First-principles data

rhombohedral BiCuInSe₄ (R3̄m, No. 166)
functional: r2SCAN+rVV10
V/N: 24.9 Å3/atom

orthorhombic KMg₂SbTe (Pnma, No. 62), light: 638, lifetime: 1, gap: HSE06, bands: semilocal
functional: a photovoltaic cell's simulation (drift-diffusion, with HSE06's gap and AMSET on r2SCAN's bands)
PCE under a 638 nm laser: 3.5 %
open-circuit voltage (VOC) at a laser wavelength of 638 nm: 1.22 V
short-circuit current per unit incident power under 638 nm laser illumination: 49 mA/W
fill factor under 638 nm laser illumination: 59 %

orthorhombic GeSeS₂ (P2₁2₁2₁, No. 19), (110) facet
functional: r2SCAN
γ_surf: 0.28 J/m2

CaMnAl2O6 (P3112)
functional: r2SCAN+U
calculated bandgap energy: 3.45 eV

orthorhombic ZrMnNi (Amm2, No. 38), (011) facet
functional: r2SCAN
γ_surf: 2.03 J/m2

tetragonal PrMn₂GeSi (I4mm, No. 107)
functional: r2SCAN
volumetric mass density: 6.26 g/cm3
E_hull (compound itself excluded from the hull): 2 meV/atom
density of states at the Fermi level: 0.48 per eV per atom

rhombohedral NbSiSe₃ (R3̄, No. 148)
functional: r2SCAN+rVV10
calculated monolayer Eg,dir − Eg: 0.26 eV
ionisation energy of a free-standing layer: 5.14 eV
vacuum level offset ΔE_vac between the two sides of an isolated layer: 0.00 eV
calculated band gap shift of the free-standing single layer relative to the bulk: 0.08 eV
total magnetic moment per area of an isolated single layer: 0 μB per nm²

monoclinic BaCu₃O₄ (P2/m, No. 10)
functional: r2SCANh
V/N: 12.7 Å3/atom
lab value: BaCu3O4 (Cmmm): volume 14.97 Å³/atom (diffraction)

orthorhombic CoMnTa₂Te₄ (Pmn2₁, No. 31), double counting: fixed, bands: r2scan, kelvin: 600
functional: r2SCAN+DMFT at 600 K with a fixed double counting
proportion of states on the magnetic ions at the poorer edge of the DMFT band gap, defined as 0 if the gap is absent or set by a broad band: 0.00 %

fluorite-type CoF₂
functional: r2SCAN+U
volumetric mass density: 5.21 g/cm3
E_hull (compound itself excluded from the hull): 36 meV/atom
lab value: CoF2 (tetragonal, P42/mnm): density 4.46 g/cm³

trigonal Y₂GaP₃ (P3m1, No. 156)
functional: r2SCAN+rVV10
E_f: -1.40 eV/atom

KV3Te3 (P-1), (012) surface
functional: r2SCAN+rVV10
γ_surf: 0.33 J/m2

cubic CsK₂P (Fm3̄m, No. 225), (100) facet
functional: r2SCAN
γ_surf: 0.23 J/m2

tetragonal KNa₂NiO₂ (I4/mmm, No. 139)
functional: r2SCAN
remark: the magnetic order is undecided
magnetization M: 0.00 μ_B/atom

orthorhombic Cd₆BeCoCr₁₆S₃₂ (Pmm2, No. 25)
functional: HSE06
calculated bandgap energy: 1.90 eV

tetragonal La₂NbO₄ (P4/n, No. 85)
functional: r2SCAN
V/N: 16.6 Å3/atom

monoclinic GaTi₂SbO₈ (P2/m, No. 10)
functional: r2SCANh
calculated bandgap energy: 3.35 eV

monoclinic WAl₂As₄ (P2₁, No. 4)
functional: PET-MAD, harmonic, on a structure that the potential relaxed and DFT didn't
lowest Γ-point optical phonon frequency from a machine-learned potential (negative if imaginary): 23 1/cm
highest Γ-point phonon frequency without LO-TO splitting (machine-learning potential): 394 1/cm
lowest phonon frequency at cell-doubling wavevectors from a machine-learning potential (negative if imaginary): 10 1/cm
largest imaginary phonon frequency from a machine-learning potential (given as negative, 0 if none): 0 1/cm
phonon ω_max (MLIP): 406 1/cm
MLIP-predicted mean phonon wavenumber: 212 1/cm

monoclinic TiMnAuP (Pm, No. 6)
functional: r2SCAN+rVV10
volumetric mass density: 9.06 g/cm3
E_hull (compound itself excluded from the hull): 69 meV/atom
cohesive energy of the solid: 4.72 eV/atom
density of states at the Fermi level: 0.45 per eV per atom

Co2O3 (C2/m)
functional: r2SCAN
volumetric mass density: 5.72 g/cm3
E_hull (compound itself excluded from the hull): 96 meV/atom
cohesive energy of the solid: 4.82 eV/atom
lab value: Co2O3 (hexagonal): density 5.18 g/cm³

Ca2RuO5 (C2/c)
functional: r2SCAN
volumetric mass density: 4.25 g/cm3
E_hull (compound itself excluded from the hull): 72 meV/atom
cohesive energy of the solid: 5.23 eV/atom
density of states at the Fermi level: 0.14 per eV per atom

orthorhombic MgNi₃O₆ (Cmmm, No. 65)
functional: HSE06
calculated Eg (direct): 1.10 eV

chalcopyrite ZnSnAs₂ (I4̄2d, No. 122)
functional: HSE06
calculated bandgap energy: 0.76 eV
lab value: band gap 0.73 eV

hexagonal YAgO₂ (P6₃/mmc, No. 194)
functional: r2SCAN
bulk modulus K: 116 GPa